Simulation summary

HSE06@PBE run on delta-MgB2H8, +1% isotropic strain within the (100) plane finished: calculated minimum direct band gap = 6.669 eV
PBEsol run on W3Hf4MoSi8 (Pm) finished: density of states within about 0.4 eV of the Fermi energy = 0.579 states/eV per atom
HSE06@PBE run on rh-In2O3, -2% isotropic strain within the (0001) plane finished: calculated minimum direct band gap = 2.797 eV [measured: unstrained In2O3 (cubic, Ia-3): band gap 2.8 eV (direct)]
PET-MAD-S 1.6 (machine-learned potential) run on Nb2ZrN3 (P2/m) finished: atomic volume = 11 Å3/atom
PBEsol run on WAl4 (Cm) finished: atomic volume = 16 Å3/atom
LDA run on In2NSb (P-4m2) finished: atomic volume = 23 Å3/atom
LDA run on InGaSe2 (R3m), uniaxial [1-100] strain of +3% (remark: without LO-TO splitting) finished: maximum zone-center phonon frequency (no LO-TO splitting) = 266 cm⁻¹
WC run on CuRuSeTe (R3m) finished: calculated band gap E_g = 0.0 eV
rev-vdW-DF2 run on GeSe (P6_3mc) finished: total energy with respect to the NaCl-type structure = 153.0 meV/atom
r2SCAN run on PtAs2 (Pa-3) finished: mass per unit volume = 10.56 g cm⁻³, average nearest-neighbor distance = 2.447 Å, a = 6.009 Å, average of the 4 shortest interatomic distances from the As site = 2.486 Å [measured: density 10.778 g/cm³ (pyrite, 298 K, X-ray diffraction), a = 5.95 Å (C2 (pyrite type), diffraction)]
MACE-MPA-0 (machine-learned potential) run on Sn3SiO8 (Cmmm) finished: atomic volume = 11 Å3/atom
PET-OMAD-S (machine-learned potential) run on ZrTiPd2Si4 (Pm) finished: shear modulus (VRH average) = 37.20 GPa, VRH Young's modulus = 102.5 GPa, VRH Poisson's ratio = 0.378, polycrystalline P-wave velocity = 5.497 km s⁻¹, transverse elastic wave velocity in the polycrystal = 2.436 km s⁻¹, θ_D from the mean sound velocity = 329.2 K
MACE-MPA-0 (machine-learned potential) run on Sr2PdO3 (Immm) finished: atomic volume = 16 Å3/atom [measured: volume 15.05 Å³/atom (diffraction)]
LDA run on Ga3AsSb2 (I-4m2), +3% isotropic strain within the (001) plane finished: a = 4.313 Å, cell length c = 17.14 Å, mass per unit volume = 5.496 g cm⁻³, average nearest-neighbor distance = 2.571 Å, minimum first-shell distance around As = 2.520 Å, longest As bond length in the first coordination shell = 2.520 Å
r2SCAN run on CaNS3 (R-3) (remark: doubtful: it includes the strain energy of another functional's geometry) finished: formation energy per atom = -0.5 eV/atom
PBE run on AgAu3Cu2Sn2 (Pm), -3% isotropic strain within the (001) plane finished: atomic volume = 18 Å3/atom
PBE run on BaPbV2Se6 (P-6m2), at 2 GPa finished: a = 6.862 Å, cell length c = 5.808 Å, mass per unit volume = 6.451 g cm⁻³, average nearest-neighbor distance = 2.682 Å, minimum first-shell distance around V = 2.489 Å, longest V bond length in the first coordination shell = 2.503 Å
PBEsol run on alpha-Si3N4, -0.5% isotropic strain within the (11-20) plane finished: electron band mass = 0.68 m₀ [measured: Si3N4 (amorphous): electron mass 0.5 m_e (film, approximate value)]
PBEsol run on Sn4Ge9Si3 (P3m1) finished: formation energy per atom = 0.1 eV/atom
PET-OMat-S (machine-learned potential) run on LaMnAu2 (P4/mmm), -1% isotropic strain within the (001) plane finished: atomic volume = 21 Å3/atom
PW91 run on TaNbMo (P3m1) finished: atomic volume = 17 Å3/atom
PBE run on CaZnNI (R3m) finished: mass per unit volume = 5.154 g cm⁻³, average nearest-neighbor distance = 2.525 Å, a = 3.657 Å, cell length c = 20.57 Å, average of the 3 shortest interatomic distances from the Ca site = 2.473 Å
GW (G0W0@PBE) run on GaN (P-6m2) finished: calculated minimum direct band gap = 2.554 eV [measured: GaN (P63mc): band gap 3.4 eV (bulk)]
PBEsol run on FeB-type TiB, [001]–[010] shear strain: +2.25% finished: density of states within about 0.2 eV of the Fermi energy = 0.498 states/eV per atom, total energy per atom referenced to zero strain = 3.382 meV/atom, τ_shear = 4.628 GPa